Simulation summary

Formula & Symmetry & System & Method & Remark & Result & observed \\
\hline
Ti2Co & I4/mcm & (100) surface, 11.6 Å film & DFT (r2SCAN) & - & surface energy γ 2.38 J m⁻² & - \\
Hg$_3$Zn$_2$Se$_2$Te$_3$ & Cm, monoclinic & - & hybrid DFT (HSE06) & - & computed band-gap energy 0.47 eV & - \\
Y$_2$Au$_4$ZnGa$_3$ & C222, orthorhombic & Ni-for-Au substitution (NiAu) (site 2 of 3), sublattice concentration 1/12 & DFT (PBEsol) & - & substitution energy E$_{sub}$ 0.12 eV & - \\
LaNi2O4 & C2/c & Zr substituting for La, 1 in 4 & DFT (r2SCAN) & - & lattice parameter a 8.050 angstrom; b lattice parameter 9.596 angstrom; cell length c 5.706 angstrom; mean distance between the dopant and its 8 nearest neighbours 2.245 angstrom; lattice volume change on a per-atom basis -4.741 % & - \\
Ni$_2$AgIn$_3$ & Cmmm, orthorhombic & Zn-for-Ag substitution (ZnAg), sublattice concentration 1/6 & DFT (PBEsol) & - & DOS within ~0.4 eV of E$_F$ 0.448 states/eV per atom & - \\
BaSr$_5$ZrO$_8$ & Immm, orthorhombic & - & DFT (r2SCAN) & - & Voigt–Reuss–Hill shear modulus 55.03 GPa; aggregate Young's modulus Y (VRH) 137.3 GPa; mixing enthalpy with respect to Fm$\bar{3}$m Sr$_6$ZrO$_8$ and Fm$\bar{3}$m Ba$_6$ZrO$_8$ 13.52 meV atom⁻¹; Poisson's ratio from the Hill-averaged bulk and shear moduli 0.247; longitudinal sound velocity v$_l$ (polycrystalline) 5.801 km/s; polycrystalline transverse sound velocity 3.361 km/s & - \\
double perovskite LiLa$_2$RuO$_6$ & - & neutral H interstitial defect (H$_{i}$), 40 atoms/cell & DFT (PBEsol) & not the ground state & net magnetic moment of the simulation cell (spin only) 11 Bohr magnetons; maximum local spin moment 1.511 Bohr magnetons & - \\
BaZnO$_2$ & Pna2$_1$, orthorhombic & (010)-oriented surface, 11.0 Å thick & hybrid DFT (HSE06) & - & ionization potential 4.52 eV & - \\
Ti$_3$Ir$_2$CuGaAl$_2$ & Amm2, orthorhombic & (010)-oriented surface, 12.4 Å thick & DFT (PBEsol) & - & work function 4.44 eV & - \\
La$_6$SnBi & P4/mmm, tetragonal & Mg-for-Sn substitution (MgSn), sublattice concentration 1/4 & DFT (r2SCAN) & - & DOS within ~0.4 eV of E$_F$ 1.196 states/eV per atom & - \\
tetragonal SrTiO$_3$ & I4/mcm, tetragonal & In-for-Sr substitution (InSr), sublattice concentration 1/8 & MS-B86bl & doubtful: it includes the strain energy of another functional's geometry & substitution energy E$_{sub}$ 6.24 eV & - \\
YBiV$_2$O$_8$ & I$\bar{4}$m2, tetragonal & - & PET-OMat-S+D3(BJ) (machine-learned potential) & - & Voigt–Reuss–Hill shear modulus 42.20 GPa; aggregate Young's modulus Y (VRH) 113.9 GPa; mixing enthalpy with respect to I41/amd BiVO$_4$ and I41/amd YVO$_4$ 4.126 meV atom⁻¹; Poisson's ratio from the Hill-averaged bulk and shear moduli 0.350; longitudinal sound velocity v$_l$ (polycrystalline) 5.926 km/s; polycrystalline transverse sound velocity 2.848 km/s & - \\
CaZn3Ga & I4mm & (100) surface, 8.3 Å film & DFT (r2SCAN) & - & ⟨d$_{NN}$⟩ 2.573 angstrom; distance between the top and bottom atomic planes of the slab 6.592 angstrom; shortest interatomic distance d$_{min}$ 2.377 angstrom & - \\
ilmenite-type ZnSnO$_3$ & - & (10$\bar{1}$1)-oriented surface, 4.4 Å thick & hybrid DFT (HSE06) & - & ionization potential 7.90 eV & - \\
Hf$_2$ZrTaSi$_2$ & Fmm2, orthorhombic & W-for-Hf substitution (WHf), sublattice concentration 1/12 & DFT (PBEsol) & - & DOS within ~0.4 eV of E$_F$ 0.466 states/eV per atom & - \\
BaSnO$_3$ & R$\bar{3}$, rhombohedral & - & DFT (r2SCAN) & - & computed E$_g$^dir 3.838 eV & BaSnO3 (cubic perovskite, Pm-3m): smallest direct gap = 3.5 eV (approximate) \\
CaIn2O4 & Cmcm & - & DFT (r2SCAN) & - & heat of formation -2.25 eV atom⁻¹ & - \\
FeGa & R$\bar{3}$m, rhombohedral & Cd-for-Ga substitution (CdGa) (site 1 of 3), sublattice concentration 1/13 & PET-OMat-S (machine-learned potential) & - & substitution energy E$_{sub}$ 2.08 eV & - \\
YInO$_3$ & P6$_3$cm, hexagonal & Tl-for-In substitution (TlIn), sublattice concentration 1/6 & DD-RSH-CAM & - & computed widest band gap in the vicinity of the Fermi level 4.402 eV; computed energy of the lowest unoccupied state relative to the highest occupied state 4.402 eV & undoped YInO3 (P63cm): band gap = 3.8 eV (powder, diffuse reflectance edge) \\
Zr5AlC2 & P-6m2 & neutral C vacancy, 32-atom cell, from the pure elements & hybrid DFT (HSE06) & doubtful: it includes the strain energy of another functional's geometry & E$_{form}$ 3.00 eV & - \\
GaAl$_4$As$_5$ & I$\bar{4}$m2, tetragonal & - & r2SCAN+D4 & - & heat of formation -0.58 eV atom⁻¹ & - \\
CaBi$_2$O$_6$ & P$\bar{3}$1m, trigonal & neutral O vacancy (VO), 27 atoms/cell & MS-B86bl & - & computed widest band gap in the vicinity of the Fermi level 1.165 eV; computed energy of the lowest unoccupied state relative to the highest occupied state 1.165 eV & - \\
La$_3$AuAl$_3$ & C2/m, monoclinic & neutral La vacancy (VLa) (next to 5 Al, 4 Au and 2 La), 42-atom supercell, elemental reference states & MACE-MPA-0 (machine-learned potential) & - & E$_{form}$ 2.56 eV & - \\
Pd2CuSn & P4/mmm & neutral Sn-on-Pd antisite, 32-atom cell & OFR2 & - & DOS within ~0.4 eV of E$_F$ 0.439 states/eV per atom & - \\
AlNbO4 & P21212 & (010) surface, 7.4 Å film & TASK & - & E$_{vac}$ − E$_{CBM}$ 3.17 eV & - \\
Ag4CuIn & Cm & neutral In vacancy (12-fold site), 36-atom cell, from the pure elements & OFR2 & doubtful: it includes the strain energy of another functional's geometry & E$_{form}$ 0.72 eV & - \\
Cs$_4$Au$_2$AsP & Amm2, orthorhombic & - & hybrid DFT (HSE06) & - & P–neighbour distance averaged over the 2 closest atoms 2.389 angstrom & - \\
V2MoCo & Fm-3m & Ti substituting for V, 1 in 16 & DFT (r2SCAN) & - & DOS within ~0.4 eV of E$_F$ 0.756 states/eV per atom; spin polarization near the Fermi level 41.16 %; maximum local spin moment 1.390 Bohr magnetons & - \\
Zr$_3$N & R$\bar{3}$c, rhombohedral & neutral Zr vacancy (VZr), 32 atoms/cell & DFT (r2SCAN) & - & DOS within ~0.4 eV of E$_F$ 0.777 states/eV per atom & - \\
Ra$_2$LaOsO$_6$ & Fm$\bar{3}$m, cubic & (110)-oriented surface, 12.2 Å thick & DFT (r2SCAN) & not the ground state & E$_{vac}$ − E$_{CBM}$ 2.94 eV & - \\
NbW & Fd-3m & (111) surface, 18.5 Å film & hybrid DFT (HSE06) & doubtful: it includes the strain energy of another functional's geometry & surface energy γ 3.22 J m⁻² & - \\
TaPdZn2 & P4/mmm & (110) surface, 4.1 Å film & DFT (PBEsol) & doubtful: the k-mesh, or the interpolation on it, may be too coarse & DOS within ~0.2 eV of E$_F$ 0.727 states/eV per atom & - \\